Calculated properties

Task: estimate the DFT-LDA result for the (10-10) surface of wurtzite CdTe [P63mc] (8.1 Å film).
Answer: electron affinity (EA) 4.2 eV
In experiments on CdTe (F-43m), the electron affinity is 4.28 eV.